Formula; Space group; System; Functional; Calculated smallest direct gap [eV]; experimental value
HfWO5; #6; +0.75% strain applied along the [100] axis; GGA-PBE; 0.894; -
Hf2TiSnS8; -; sheet, uniaxial ΔL/L0 = +1.5% along the in-plane direction orthogonal to a shortest lattice vector; HSEsol; 1.740; -
GeSi3O8; #47; -; DFT-LDA; 3.881; -
cubic perovskite SrTiO3; -; fixed BaTiO3 cell; GGA-PBEsol; 2.114; unstrained SrTiO3 (cubic perovskite, Pm-3m): smallest direct gap = 3.77 eV (single crystal, 300 K, spectroscopic ellipsometry)
Se; #148; -; PBE0@PBE; 2.887; Se (P3221): smallest direct gap = 1.95 eV (at an unstated temperature)
ScAlN2; #187; -; HSE; 2.925; -
ScSbSeTe2; -; sheet, +4% biaxial strain in its plane; r²SCAN; 1.259; -
MgSn2O4; #74; -; r²SCAN; 1.784; -